DFT results

With DFT-PBEsol, we obtain for Rh5NiAl6 in Immm a unit cell dimension a of 4.194 Å, a b of 5.881 Å, a cell length c of 12.60 Å, a density ρ of 7.857 g cm⁻³, an average nearest-neighbour interatomic distance of 2.545 Å and a mean bond length at the Rh site for 8-fold coordination of 2.567 Å.
Calculations on a (001)-oriented surface of orthorhombic YInO<sub>3</sub> (8.2 Å film) with DFT-PBEsol yield a calculated band gap E<sub>g</sub> of 1.99 eV. As measured, bulk YInO3 (P63cm) has a band gap of 3.8 eV (powder, diffuse reflectance edge).
With DFT-PBEsol, we obtain for a (001)-oriented surface of BaMoO<sub>4</sub> in No. 11 (22.4 Å film) an E<sub>surf</sub> of 0.28 J/m^2.
Calculations on a (0001) film of TaRu3 (about 9 Å thick, with Co for the outermost Ru) with DFT (LDA) yield a N(E) within ~0.2 eV of E<sub>F</sub> of 1.348 states/eV per atom, a spin polarisation of the electronic states near the Fermi level of -5.23 % and a maximum spin magnetic moment on a single atom of 0.587 μ_B.
Calculations on an arsenic atom occupying a phosphorus lattice site (next to 2 Sc and 4 Zr) in ScZrP<sub>2</sub> in No. 123 (1 in 16) with DFT-r2SCAN yield an energy of substitution of 0.39 eV.
With DFT-PBEsol, we obtain for a (110) film of RuCuZn<sub>2</sub> (about 8 Å thick, with Ag for the outermost Cu) an average nearest-neighbour interatomic distance of 2.526 Å, a vertical distance between the top and bottom atoms of 6.685 Å and a distance from a substituent to the closest unsubstituted atom of the slab of 2.624 Å.
Calculations on the (110) surface of TaIrSi in Pnma (8.1 Å film) with DFT-PBEsol yield a work function of 4.57 eV.
With DFT-PBEsol, we obtain for the (110) surface of Mg3Ir2Ag in P4/mmm (4.5 Å film) an E<sub>surf</sub> of 1.38 J/m^2.
With r2SCAN+SOC, we obtain for Bi substituting for Sb in Y2Sc2CSb2 in I4/mmm (1 in 10) (remark: doubtful: it includes the strain energy of another functional's geometry) an energy of substitution of 0.72 eV.
With DFT-HSE06, we obtain for Na<sub>2</sub>LiTlCl<sub>6</sub> in No. 146 (remark: doubtful) a calculated maximum bandgap in the neighbourhood of the Fermi energy of 3.818 eV.
With optB88-vdW, we obtain for the neutral tellurium self-interstitial in Ga<sub>8</sub>TeSe<sub>5</sub>S<sub>2</sub> in No. 6 (32-atom cell, from the pure elements) (remark: doubtful: it includes the strain energy of another functional's geometry) an energy of formation of 2.50 eV.
Calculations on Ca3Mg6SbP2As3 in P31m with PET-OMAD-S+D3(BJ) (machine-learned potential) yield a bulk modulus B<sub>0</sub> of 55 GPa.